At the PBEsol level, wurtzite BP (P6_3mc, no. 186) shows a formation energy of -0.4 eV per atom. Experiment gives BP (F-43m) a formation enthalpy of -115 kJ/mol (give or take 0.024, from β-rhombohedral boron and white phosphorus, at 298 K, by fluorine combustion calorimetry).
According to PET-OMat-S (machine-learned potential), PtIn5 (P2_1/m, no. 11) has a formation energy of -0.2 eV per atom.
According to SevenNet-0 (machine-learned potential), α-CuGaO2 has a formation energy of -1.4 eV per atom.
According to PET-MAD-S 1.6 (machine-learned potential), TaNb2Mo5 (I4/mmm, no. 139) has a formation energy of -0.1 eV per atom.
At the PBEsol level, Au3TaSe4 (P-43m, no. 215) shows a formation energy of -0.3 eV per atom.
According to BEEF-vdW, Sc3Mo4 (I4/mmm, no. 139) (remark: doubtful: it includes the strain energy of another functional's geometry) has a formation energy of 0.0 eV per atom.
According to LDA, YAgTe2 (P-42_1m, no. 113) has a formation energy of -0.9 eV per atom.
According to optB88-vdW, Ba4Sr3MgSi4 (Pm, no. 6) (remark: doubtful: it includes the strain energy of another functional's geometry) has a formation energy of -0.5 eV per atom.
At the SOGGA level, γ-CuMoO4 (remark: doubtful: it includes the strain energy of another functional's geometry) shows a formation energy of -1.5 eV per atom.
At the r²SCAN+D3(BJ)-ATM+SOC level, orthorhombic SrGe2 shows a formation energy of -0.6 eV per atom.
According to TM, RbAu2PSe4 (I222, no. 23) (remark: doubtful: it includes the strain energy of another functional's geometry) has a formation energy of -0.3 eV per atom.
According to r2SCAN, La5RuSe4 (I4/m, no. 87) has a formation energy of -1.9 eV per atom.
According to r²SCAN+rVV10, NbNi2Sn (Fm-3m) has a formation energy of -0.2 eV per atom.
At the LDA level, LaZn2As2 (P-3m1, no. 164) (remark: doubtful: it includes the strain energy of another functional's geometry) shows a formation energy of -0.7 eV per atom.
At the r²SCAN+SOC level, BaPt3As (Cmcm, no. 63) (remark: doubtful: it includes the strain energy of another functional's geometry) shows a formation energy of -0.7 eV per atom.
According to PBEsol, Ba2DySbO6 (Fm-3m, no. 225) has a formation energy of -2.8 eV per atom.
At the PBEsol level, BaBi2As (C2/m, no. 12) shows a formation energy of -0.5 eV per atom.
According to r2SCAN, Sr2CaV2O7 (Amm2, no. 38) has a formation energy of -3.0 eV per atom.
At the r²SCAN+SOC level, CaIrB (C2/m, no. 12) (remark: doubtful: it includes the strain energy of another functional's geometry) shows a formation energy of -0.6 eV per atom.
At the PBEsol level, BaIr2Sn2 (P4/nmm, no. 129) shows a formation energy of -0.4 eV per atom.
According to r²SCAN+D3(BJ)-ATM, TaMo2S6 (Cm, no. 8) has a formation energy of -1.1 eV per atom.
According to rev-vdW-DF2, TaTi2SnSe8 (P3m1, no. 156) (remark: doubtful: it includes the strain energy of another functional's geometry) has a formation energy of -0.8 eV per atom.
At the HSE06 level, MnFe5GeGa (Amm2, no. 38) (remark: doubtful) shows a formation energy of -0.1 eV per atom.
At the MACE-MPA-0 (machine-learned potential) level, Mn6CoNiP8 (Cm, no. 8) shows a formation energy of -0.6 eV per atom.
At the vdW-DF3-opt1 level, SiGe3 (I-42d, no. 122) (remark: doubtful: it includes the strain energy of another functional's geometry) shows a formation energy of 0.0 eV per atom.
According to AM05, Y2Sc2BiTe3 (Cmmm, no. 65) (remark: doubtful: it includes the strain energy of another functional's geometry) has a formation energy of -1.1 eV per atom.
At the mBEEF level, CaAl2Se2Te2 (Cccm) shows a formation energy of -1.1 eV per atom.
According to HSE06, Ca6SeTe2S3 (C2, no. 5) has a formation energy of -2.1 eV per atom.
At the PBEsol level, NbAu2Ag (P4/mmm) shows a formation energy of -0.1 eV per atom.
At the PET-OMAD-S (machine-learned potential) level, Hf2ZrAlN (Cmc2_1, no. 36) shows a formation energy of -1.1 eV per atom.
According to SOGGA11, Pt2ZnSi2 (C2/m, no. 12) (remark: doubtful: it includes the strain energy of another functional's geometry) has a formation energy of -0.5 eV per atom.
According to PBEsol, Pt5Ni4 (C2/m) has a formation energy of -0.1 eV per atom.